DFT results

Crystal	Space group	System	Method	Remark	Calculated band gap [eV]	measured
CrPt6Bi	P4/mmm	-	DFT-r2SCAN	-	0.00	-
Ru5Mo	No. 65	-	optB86b-vdW	-	0.00	-
Ga2AlN2P	P63mc	-4.5% uniaxial strain along [1-100], other dimensions held	DFT-HSE06	-	0.00	-
SnCr	No. 198	in the unit cell of CrGe	DFT-r2SCAN	-	0.00	-
InRhCa	No. 62	-	DFT-HSE06	-	0.00	-
PtVTiTe6	No. 8	-	HSE06+D3(BJ)	-	0.00	-
Ca4AsS2Cl	No. 139	-	OFR2	-	1.51	-
Hf6RhPb2	P-62m	-	PBEsol+DMFT	-	0.00	-
Sr2CdO2I2	C2/m	-	DFT-HSE06	-	4.13	-
AgAuS4	No. 13	+3% (001) biaxial strain	DFT-PBEsol	-	0.26	-
diindium pentatelluride	No. 36	-	DFT-HSE06	-	1.23	-
WCo4Ga3	P4/mmm	-	OFR2	-	0.00	-
chalcopyrite silver aluminum disulfide	-	strained +1.5% in shear between [110] and [001]	GW (G₀W₀@PBEsol)	-	3.01	unstrained AgAlS2 (I-42d): band gap 3.13 eV (single crystal, room-temperature gap)
BiScCa2O6	No. 225	in the unit cell of Sr2ScBiO6	DFT (LDA)	-	2.27	-
CaN6	P21/m	-	DFT-HSE06	-	4.72	-
B6NSb5	Pmm2	-	DFT-HSE06	doubtful: the k-points may have missed a band edge, or a crossing of bands	0.15	-
Zr2Hf2C2SeS	No. 156	37% unlike-species pairs, P3m1 ordering	r2SCAN-L	-	0.00	-
Hg2Tl4SeS	P2/m	-	DFT-r2SCAN	-	0.00	-
NbLi7O6	No. 146	-1% (11-20) biaxial strain	HSE06@PBE	-	5.81	-
Sr6AlInO2	Fm-3m	-0.75% biaxial strain in the (001) plane	r2SCAN-L	-	0.00	-
InLuH4F2	No. 139	-	HSE12s	-	3.28	-
TlCuS2	No. 115	-	r2SCANh	doubtful: the k-points may have missed a band edge, or a crossing of bands	0.27	-
Al6Co6Ti	No. 71	-2% (001) biaxial strain	PBEsol+DMFT	-	0.00	-
Co2RhLiC	No. 123	-	mBEEF	-	0.00	-
InPS2Se2	No. 1	-	DFT-r2SCAN	-	2.35	-
Sn7Ge5	Cm	-	optB86b-vdW	-	0.00	-
SnPbMg2S4	No. 10	-	DFT-HSE06	-	1.10	-
Kr	Fm-3m	-	HSE06+D3	-	8.64	Kr (solid, Fm-3m): band gap 11.7 eV (20 K, optical absorption)
SrCa5Pt3Li3	Cm	at 2 GPa	r2SCAN+SOC	-	0.00	-
FeB-type TiSi	Pnma	+1.2% shear strain between [001] and [100]	DFT (LDA)	-	0.00	unstrained TiSi (Pnma): band gap 0 eV (metallic, no gap)
AlGaIn2O6	No. 8	+1% (010) biaxial strain, out-of-plane dimension fixed	PBE0@PBE	-	3.94	-
CoBa2PO6	No. 225	non-spin-polarized	DFT-HSE06	doubtful	1.07	-